When palladium disulfide (P-3m1) is calculated with LDA (VWN), the electronic density of states near the Fermi level (within about 0.2 eV) is 0.340 states/eV per atom and the average Fermi velocity is 4.329 10⁵ m/s.
When B12PbSn (P4/mmm) is calculated with hybrid DFT (HSE06), the computed smallest valence-to-conduction band gap at the same k-point is 1.327 eV.
When a two-dimensional crystal of germanium monotelluride is calculated with hybrid DFT (HSE06), the computed band gap is 1.16 eV.
We ran hybrid DFT (HSE06) on a sheet of Zn3FeBr8 and found that its total magnetic moment per atom is 0.33 μ_B/atom.
When ordered Sc0.5Al0.5N (R-3m) is calculated with DFT (PBEsol), the V/N is 9.7 Å^3/atom.
We ran DFT (PBE) on YInN2 (P4/nmm) (under uniaxial strain of +1.6% in the [110] direction) and found that its computed band gap is 0.70 eV.
We ran DFT (PBEsol) on YScIn2N4 (P2/m) (+1% uniaxial strain along [100], other dimensions held) and found that its nearest-neighbor distance averaged over all atoms is 2.308 Å, its d_min(Y–first shell) is 2.342 Å and its maximum first-shell Y–neighbour separation r_max is 2.353 Å.
We ran rigid-ion Morse (force field) on ordered ZnSn0.5Si0.5O3 (R3) ((0001)-plane biaxial strain: +2.4%) and found that its energy difference ΔE with respect to the unstrained lattice is 14.84 meV/atom and its average in-plane normal stress (+ tensile, − compressive) is 9.365 GPa.
We ran DFT (PBE) on alpha-HGaO2 and found that its V/N is 8.5 Å^3/atom. Experimentally, it has a volume of 8.21 Å³/atom (303 K, diffraction).
We ran DFT (PBEsol) on FeCo2Sn3 (Cmmm) (under uniaxial strain of -0.5% in the [100] direction) and found that its total magnetic moment per atom is 0.27 μ_B/atom.
We ran DFT (PBE) on palladium diselenide (Pa-3) ((111)-plane biaxial strain: -0.5%) and found that its unit-cell edge length a is 6.262 Å, its ρ is 7.153 g cm⁻³, its nearest-neighbor distance averaged over all atoms is 2.495 Å, its d_min(Se–first shell) is 2.431 Å, its maximum first-shell Se–neighbour separation r_max is 2.631 Å and its strain perpendicular to the (111) plane is 0.572 %. Measurements on unstrained PdSe2 (distorted pyrite-type orthorhombic, Pbca) find a density of 6.77 g/cm³.
We ran DFT (PBEsol) on Sr2LaNbO6 (Pmm2) and found that its formation energy per atom is -2.95 eV/atom.
When tetragonal BiOCl (P4/nmm) is calculated with DFT (PBEsol), the ρ is 7.819 g cm⁻³, the nearest-neighbor distance averaged over all atoms is 2.558 Å, the unit-cell edge length a is 3.880 Å, the unit-cell edge length c is 7.346 Å and the average of the 4 shortest interatomic distances from the Bi site is 2.315 Å. Measurements on it find a density of 7.72 g/cm³ (tetragonal, 298 K) and a = 3.892, c = 7.376 Å (tetragonal, powder, XRD).
We ran vdW-DF-cx on ordered Sr0.5Ba0.5HfO3 (Cmmm) (lattice fixed to that of SrBaTi2O6) (remark: doubtful) and found that its hole conductivity effective mass (directional harmonic mean) is 1.114 m_e.
We ran r2SCAN+rVV10 on Be2RuPt (P4/mmm) (at a pressure of 2 GPa) and found that its electronic density of states near the Fermi level (within about 0.2 eV) is 0.568 states/eV per atom and its average Fermi velocity is 5.195 10⁵ m/s.
When NiPd (Pm-3m) (at a pressure of 1.5 GPa) is calculated with DFT (PBE), the average Fermi velocity is 2.997 10⁵ m/s, the near-E_F spin polarization is -62.25 % and the largest local magnetic moment (spin contribution) is 0.807 μB.